First-principles data

[AM05] Hf4CN3 (space group No. 12), ordered C2/m structure with 46% unlike-atom pairs: electronic DOS in a window of about ±0.4 eV centered on the Fermi energy = 0.247 states/eV per atom
[PBEsol] LuYO3 (space group P3m1), -1% uniaxial strain along [11-20]: lattice parameter a = 3.608 angstrom, c-axis lattice parameter = 5.751 angstrom, ρ = 8.065 g/cm³, average nearest-neighbor distance ⟨dNN⟩ = 2.223 angstrom, shortest Lu–neighbor distance in the first coordination shell = 2.139 angstrom, strain averaged over the two transverse directions = 0.478 %
[MACE-MPA-0 (machine-learned potential)] ScYN2 (space group No. 123), in the unit cell of ScInN2: G_VRH = 163.8 GPa, isotropic Young's modulus in the Voigt–Reuss–Hill (VRH) scheme = 398.8 GPa, elastic modulus C11 = 460.2 GPa, elastic modulus C12 = 149.8 GPa, elastic modulus C13 = 107.7 GPa, elastic modulus C33 = 467.3 GPa
[PBEsol] IrBi2 (space group No. 14): ρ = 13.74 g/cm³, average nearest-neighbor distance ⟨dNN⟩ = 2.713 angstrom, lattice parameter a = 6.899 angstrom, lattice constant b = 6.816 angstrom, c-axis lattice parameter = 6.989 angstrom, ∠(a, c) of the conventional cell = 116.2 deg [expt.: a = 6.901, b = 6.788, c = 6.962 Å (powder, cell quoted from ICSD 424397, on the paper's own axes)]
[CHGNet 0.3.0 (machine-learned potential)] TaW2O8 (space group No. 65): bulk modulus B = 237 GPa
[r2SCAN] ScCu2InO4 (space group No. 164), +2% (0001) biaxial strain, out-of-plane dimension fixed: E_strain = 8.934 meV per atom, mean biaxial stress (tension positive) = 5.206 GPa
[LDA] ordered Hg1.5Zn1.5Ga (space group No. 38) (remark: doubtful): electronic DOS in a window of about ±0.2 eV centered on the Fermi energy = 0.368 states/eV per atom
[PBE] SnGe2 (space group No. 187): formation enthalpy = 0.06 eV per atom
[PBEsol] Fe2Ni (space group No. 164) (remark: doubtful): degree of spin polarisation around EF = -51.05 %
[HSE06] 2H-tungsten diselenide, biaxial ε∥ = +2%, (0001) plane: theoretical VBM–CBM gap = 1.30 eV [expt.: unstrained WSe2 (2H, P63/mmc): band gap 1.3 eV (time-resolved ARPES)]
[PBEsol] MgZn7Te8 (space group Pm): lattice parameter a = 7.472 angstrom, lattice constant b = 4.310 angstrom, c-axis lattice parameter = 14.21 angstrom, ρ = 5.453 g/cm³, average nearest-neighbor distance ⟨dNN⟩ = 2.636 angstrom, ∠(a, c) of the conventional cell = 90.02 deg
[PBE] LaMn2Ge2 (space group No. 139), ↑↓↑↓ spin stacking of (001) planes: theoretical VBM–CBM gap = 0.00 eV
[r2SCAN] LiAg7O4 (space group No. 166): ρ = 6.676 g/cm³, average nearest-neighbor distance ⟨dNN⟩ = 1.995 angstrom, lattice parameter a = 6.768 angstrom, c-axis lattice parameter = 15.54 angstrom, average nearest-neighbor distance at the 2-coordinate Li site = 1.814 angstrom
[AM05] LiCoF4 (space group No. 14) (remark: not the ground state): largest on-site spin moment = 3.063 μ_B [expt.: ordered moment 3.62 μB (for Co, 2 K, neutron powder diffraction)]
[LDA] PbZnSe2 (space group No. 160): atomic volume = 25.6 A^3/atom
[PBE+D3(BJ)] Cs2TlBiBr6 (space group No. 123), ordered P4/mmm structure with 67% unlike-atom pairs: atomic volume = 42.5 A^3/atom
[PBE] ZrTiN (space group No. 65), +2% [010] uniaxial strain: electronic DOS in a window of about ±0.2 eV centered on the Fermi energy = 0.579 states/eV per atom, E_strain = 5.506 meV per atom, uniaxial stress (tension positive) = 5.852 GPa
[PBEsol] HfRu2NbO8 (space group No. 10): atomic volume = 11.2 A^3/atom
[PBE] SrFe2HfO6 (space group No. 123): atomic volume = 10.6 A^3/atom
[SevenNet-l3i5 (machine-learned potential)] PbSrTiZrO6 (space group No. 216): formation enthalpy = -2.75 eV per atom
[rev-vdW-DF2] Mn2AsBr (space group No. 160): total magnetic moment per atom = 0.00 Bohr magnetons per atom
[PBE+D3(BJ)] In3GaSe4 (space group P3m1), +1.8% shear strain between [1-100] and [0001]: E_strain = 0.241 meV per atom, shear stress = 0.154 GPa
[PBEsol] ordered InP0.5Sb0.5 (space group No. 115): bulk modulus B = 52 GPa
[PBE0] Ba2BiTaO6 (space group No. 87): theoretical VBM–CBM gap = 4.44 eV [expt.: Ba2BiTaO6 (R-3): band gap 3.2 eV (film, 40 nm, optical absorption)]